hexagonal WS$_2$ (tungsten disulphide) (P6$_3$/mmc) (-2.4% equibiaxial strain in (0001)) was studied in PBE+D3(BJ), where its lowest optical phonon frequency at Γ (imaginary shown as negative) equals 30.72 cm⁻¹, its average ε$_∞$ equals 11.53, its orientationally averaged refractive index in the long-wavelength limit equals 3.396 and its signed birefringence (n$_ε$ − n$_ω$) equals -1.067. Measurements on WS2 (P63/mmc) find a size of the birefringence of 1.31 (roughly, optically negative, for light of 1,550 nm, by spectroscopic ellipsometry, on exfoliated multilayer flakes). Measurements on unstrained WS2 (3R, R3m) find an electronic permittivity of 6.8 (along c, 77 K, derived from reflectance at 0.83 um, liquid-nitrogen temperature). Measurements on unstrained WS2 (P63/mmc) find a refractive index of 3.75 (at 1550 nm, in the basal plane, spectroscopic ellipsometry).